Calculations on the (10-10) surface of CsDyS2 (space group P63/mmc) with r2SCAN+rVV10 yield a surface energy of 0.61 J/m2.
Calculations on ThCu4Al8 (space group I4/mmm) with r2SCAN yield a formation energy of -0.30 eV/atom.
With r2SCAN+rVV10, we obtain for CdIn2ZrS6 (space group I41/amd) a calculated band gap of 1.19 eV.
Calculations on lautite (CuAsS) (space group Pnma) with HSE06 yield a volume of 19.6 Å³/atom. When it is measured, the volume is 19.35 Å³/atom (298 K, diffraction).
Calculations on a neutral vacant O site in Nd2Ir2O7 (space group Imm2) (oxygen-rich environment) with r2SCAN yield a formation energy of 3.47 eV.
Calculations on Ca2Ni9Zn8 (space group R-3m) with r2SCAN yield a density of 7.26 g/cm³, an energy above competing phases of 11 meV/atom, a cohesive energy of 3.29 eV/atom and a states at Fermi level of 0.52 per eV per atom.
With r2SCAN, we obtain for a H interstitial in Mo5As4 (space group I4/m) a binding energy of one added H atom of -0.55 eV, a volume that one added H atom takes up of 3.6 Å³ and a change of the cell's net moment with one H atom added of 0.00 μB.
With r2SCAN+rVV10, we obtain for SnTe8 (space group P3121) a density of 6.62 g/cm³, an energy above competing phases of 67 meV/atom, a cohesive energy of 2.61 eV/atom and a states at Fermi level of 0.47 per eV per atom.
Calculations on Al7Ge33 (space group P-3) with r2SCAN yield a net magnetic moment of 0.00 μB/atom.
With r2SCAN, we obtain for a neutral vacant Se site in MgMo3Se4 (space group P1) (selenium-rich environment) a formation energy of 3.06 eV.
With HSE06, we obtain for Lu(NH2)3 (space group R-3c) a calculated band gap of 4.82 eV.
With the study of a defect (r2SCAN, against HSE06's band edges), we obtain for N on O's site in CaSiO3 (space group I4/mcm) a defect's formation energy in mid-gap, under the growth that favours it of 1.56 eV.
With r2SCAN+rVV10, we obtain for cinnabar-type HgSe (space group P3121) a volume of 26.1 Å³/atom. When HgSe (F-43m) is measured, the volume is 28.15 Å³/atom (diffraction).
With r2SCAN, we obtain for SrRhAsF (space group P4/nmm) a formation energy of -2.18 eV/atom.
Calculations on Sc2C (space group P-3m1) with PBEsol yield a volume of 17.6 Å³/atom.
With r2SCAN, we obtain for the (130) surface plane of Mg2Zn3O5 (space group Pna21) a surface energy of 1.27 J/m2.